First-principles data

[SCAN] Sc3AlN4 (space group No. 166), (11-20) surface, d_slab = 7.8 Å: VBM depth below vacuum = 3.45 eV
[PBE0] HfGeZrTiO8 (space group No. 5), neutral interstitial Cu (Cu_{i}), 24-site supercell (remark: doubtful): calculated max. energy gap near EF = 2.569 eV
[LDA] HfTiS4 (space group No. 15), two-dimensional (2D) nanosheet, 2 layers thick: VBM depth below vacuum = 6.25 eV
[PBE+D3(BJ)] BiSbI6 (space group No. 146), two-dimensional (2D) nanosheet, 3 layers thick: avg. NN distance rNN = 3.042 Å, thickness between the outermost atoms = 17.34 Å, mean interlayer distance = 6.871 Å
[LDA] Zn5S2Te3 (space group No. 160), (11-20) surface, d_slab = 4.1 Å: VBM depth below vacuum = 5.74 eV
[PBEsol] wurtzite AlN (space group No. 186), (10-10) surface, d_slab = 10.8 Å: CBM depth below vacuum = 3.04 eV; vs measured: AlN (P63mc): electron affinity = 1.9 eV
[HSE06] Janus SnSSe (space group P3m1), under +0.8% of biaxial strain in the (0001) plane: calculated max. energy gap near EF = 1.564 eV, calculated occupied-unoccupied gap = 1.564 eV; vs measured: SnSSe (alloy, P-3m1): band gap = 1.59 eV (nanostructure, diffuse reflectance)
[RPBE] WMo (space group No. 65), (010) surface, d_slab = 8.9 Å (remark: doubtful: it includes the strain energy of another functional's geometry): surface energy = 2.86 J/m^2